First-principles data

| compound | symmetry | case | functional | remark | result | measured |
|---|---|---|---|---|---|---|
| In4N2PSb | Cm | - | LDA | - | calculated band gap Eg 0.00 eV | - |
| CaAg₂GeS₄ | I222 | +1.5% [100] uniaxial strain | LDA | - | strain energy per atom 0.886 meV atom⁻¹; σ_uniaxial (tensile > 0) 0.902 GPa | - |
| ScGaAl₂N₄ | Cmmm | - | r2SCAN | - | atomic volume 9.4 Å^3/atom | - |
| GeTiO4 | Pmma | on the lattice of HfTiO4 | HSE06 | - | calculated band gap Eg 3.48 eV | - |
| Sn₂Ge₂S₃Te | Pm | - | DSH+SOC | - | calculated band gap Eg 0.40 eV | - |
| MgIn₂HfO₆ | R3 | - | PBEsol | - | second-order elastic constant C44 65.90 GPa; largest normal-mode wavenumber at the simulation cell's Brillouin-zone center 653.6 1/cm; Hill-averaged Poisson ratio 0.311; speed of sound (longitudinal, polycrystalline) 5.875 km/s; isotropic aggregate VS 3.074 km/s; elastic Debye temperature θD 446.4 K | - |
| Ca₂AuP | Fm3̄m | - | PBEsol | - | B0 61 GPa | - |
| TaWSi₂C₄ | P3m1 | - | PBEsol | without LO-TO splitting | highest-frequency Γ mode without LO–TO splitting 814 1/cm | - |
| Ni₂PtB₃ | C2/m | - | r2SCAN | - | calculated band gap Eg 0.00 eV | - |
| LaAu₂Si₂ | I4/mmm | - | PET-MAD-S 1.6 (machine-learned potential) | - | atomic volume 19.5 Å^3/atom | volume = 19.15 Å³/atom (diffraction) |
| MnAu2 | I4/mmm | - | r2SCAN | - | a-axis lattice constant 3.381 angstrom; length of lattice vector c 8.785 angstrom; D_calc 14.84 g/cm3; nearest-neighbor distance averaged over all atoms 2.774 angstrom; mean interatomic distance between manganese and its 10 nearest neighbouring atoms 2.816 angstrom | a = 3.359, c = 8.746 Å (C11b), density = 15.33 g/cm³ (body-centred tetragonal, powder, Debye-Scherrer X-ray diffraction) |
| ScZrTi2As2 | I4mm | - | HSE06 | - | atomic volume 17.6 Å^3/atom | - |